formula; symmetry; case; theory; remark; result; expt.
ordered Mg1.5Cd0.5SnO4; Imm2; neutral O-site vacancy (VO) (next to 3 Mg and 1 Sn), supercell of 28 atoms; B1WC; -; "calculated widest gap near the Fermi level 2.285 eV; calculated gap between filled and empty levels 2.285 eV"; -
K3HWOS4; Pmn2_1; Se substituting for S (SeS) (site 2 of 3), site fraction 1/16; PBE0; -; "calculated widest gap near the Fermi level 4.053 eV; calculated gap between filled and empty levels 4.053 eV"; -
PbCa2I6; P-31m; neutral I self-interstitial (I_i), supercell of 27 atoms; r2SCAN+rVV10; -; "calculated widest gap near the Fermi level 1.870 eV; calculated gap between filled and empty levels 0.000 eV"; -
Ge11Si; Pm; P substituting for Si (PSi), site fraction 1/4; r2SCAN meta-GGA; -; "calculated widest gap near the Fermi level 0.395 eV; calculated gap between filled and empty levels 0.000 eV"; -
ilmenite-type SnZnO3; -; Zr substituting for Zn (ZrZn), site fraction 1/8; r2SCAN0; -; "calculated widest gap near the Fermi level 2.457 eV; calculated gap between filled and empty levels 2.418 eV"; undoped SnZnO3 (R-3): optical gap = 3.7 eV (at an unstated temperature, by optical absorption)
scheelite-type VYO4; -; neutral Y-site vacancy (v_Y), supercell of 24 atoms; HSE06 hybrid DFT; -; "calculated widest gap near the Fermi level 2.188 eV; calculated gap between filled and empty levels 0.564 eV; net spin moment of the cell 3 μB; largest spin moment on one atom 0.461 μB"; undoped VYO4 (zircon, I41/amd): band gap = 3.8 eV (single crystal, optical absorption and reflectance)
Ga2Ca2O5; Ima2; P substituting for O (PO) (6-fold site), site fraction 1/20; HSE06 hybrid DFT; -; "calculated widest gap near the Fermi level 1.812 eV; calculated gap between filled and empty levels 1.812 eV; net spin moment of the cell 1 μB; largest spin moment on one atom 0.380 μB"; -
TaCrCa2O6; C2/m; Pb substituting for Cr (PbCr), site fraction 1/4; HSE06 hybrid DFT; "not the ground state; doubtful: the moment doesn't fit the electron count, so bands are partly filled on this k-mesh"; "calculated widest gap near the Fermi level 1.742 eV; calculated gap between filled and empty levels 0.000 eV; net spin moment of the cell 9.5 μB; largest spin moment on one atom 2.842 μB"; -
Li3SbNi2O6; C2/m; neutral Ni-site vacancy (VNi), supercell of 36 atoms; r2SCAN0; -; "calculated widest gap near the Fermi level 1.861 eV; calculated gap between filled and empty levels 0.000 eV; net spin moment of the cell 8 μB; largest spin moment on one atom 1.760 μB"; -
ordered MoS0.6Se1.4; Cm; neutral Se self-interstitial (Se_i), supercell of 45 atoms; TASK; -; "calculated widest gap near the Fermi level 1.030 eV; calculated gap between filled and empty levels 1.030 eV"; -
W3La2O12; C2/c; Ru substituting for W (RuW) (4-fold site), site fraction 1/6; HSEsol; -; "calculated widest gap near the Fermi level 2.464 eV; calculated gap between filled and empty levels 2.464 eV; net spin moment of the cell 2 μB; largest spin moment on one atom 0.907 μB"; -
PdMnO4; P-1; -; r2SCAN meta-GGA; -; "calculated widest gap near the Fermi level 0.410 eV; calculated gap between filled and empty levels 0.410 eV"; -
1T-HfSe2; P-3m1; -; HSE06+D3(BJ); -; "calculated widest gap near the Fermi level 1.170 eV; calculated gap between filled and empty levels 1.170 eV"; band gap = 1.13 eV
MgCdZn4S6; R3; neutral Cd vacancy, 48-atom cell; DD-r2SCANH; -; "calculated widest gap near the Fermi level 2.943 eV; net spin moment of the cell 2 μB; largest spin moment on one atom 0.344 μB"; -
ordered Sc0.4Ga0.2Al0.4N; Imm2; -; HISS; -; "calculated widest gap near the Fermi level 4.198 eV; calculated gap between filled and empty levels 4.198 eV"; -
WMo3S2Se6; Pm; neutral Se-on-S antisite (next to 2 Mo and 1 W), 24-atom cell; DFT-LDA; -; "calculated widest gap near the Fermi level 0.860 eV; calculated gap between filled and empty levels 0.860 eV"; -